Calculated properties

* Nb3WTi2C6 in C2/m: TASK electronic DOS in a window of about ±0.4 eV centered on the Fermi energy 0.315 states/eV per atom
* V3RuNi3Si5 in R3m: r²SCAN electronic DOS in a window of about ±0.4 eV centered on the Fermi energy 0.460 states/eV per atom, spin polarisation near the Fermi level 3.80 %, max. atomic spin moment ms 0.932 Bohr magnetons
* Heusler ScCo2Sn: LDA electronic DOS in a window of about ±0.4 eV centered on the Fermi energy 0.616 states/eV per atom, spin polarisation near the Fermi level 17.97 %, max. atomic spin moment ms 0.572 Bohr magnetons, spin-orbit-induced magnetic anisotropy energy (positive for an easy axis) 0.000 meV atom⁻¹, E_MCA/V (easy axis positive) 0.000 MJ/m³, orbital moment m_orb of the most strongly magnetic element 0.025 Bohr magnetons [observed: ordered moment 0.55 μB (for Co, magnetization at 5 K)]
* HfRhPb in Pnma: vdW-DF2 electronic DOS in a window of about ±0.4 eV centered on the Fermi energy 0.578 states/eV per atom
* TaRuCoGa in P4/nmm: r²SCAN electronic DOS in a window of about ±0.4 eV centered on the Fermi energy 0.443 states/eV per atom
* MnNi2In3 in P4/mmm: TM electronic DOS in a window of about ±0.4 eV centered on the Fermi energy 0.538 states/eV per atom, max. atomic spin moment ms 3.405 Bohr magnetons
* Pt4S5Te3 in Pm, +4.5% [100]/[010] shear strain: MS0 electronic DOS in a window of about ±0.4 eV centered on the Fermi energy 0.224 states/eV per atom
* Sc2HfZr3Al6 in P1: GGA-PBEsol (remark: doubtful: it relaxed to a cell whose proportions differ from the given one's by over 8%) electronic DOS in a window of about ±0.4 eV centered on the Fermi energy 0.764 states/eV per atom, energy relative to the Imm2 ordering with 33% unlike pairs -2.703 meV atom⁻¹
* HfTi2PdNi3Sb4 in Pm: HSE03 electronic DOS in a window of about ±0.4 eV centered on the Fermi energy 0.309 states/eV per atom
* LaCu2O4 in I41/a: HSE electronic DOS in a window of about ±0.4 eV centered on the Fermi energy 0.119 states/eV per atom, spin polarisation near the Fermi level 100 %, max. atomic spin moment ms 0.484 Bohr magnetons
* Nb3AlN2 in P6_3/mmc: HSEsol electronic DOS in a window of about ±0.4 eV centered on the Fermi energy 0.465 states/eV per atom, Voigt–Reuss–Hill shear modulus 112.6 GPa, E_VRH 291.9 GPa, elastic stiffness c11 364.1 GPa, elastic stiffness c12 194.9 GPa, elastic stiffness c13 160.6 GPa
* CrNi3Te4 in R3m, magnetic moments in a 120° spiral: LDA electronic DOS in a window of about ±0.4 eV centered on the Fermi energy 0.841 states/eV per atom, max. atomic spin moment ms 0.679 Bohr magnetons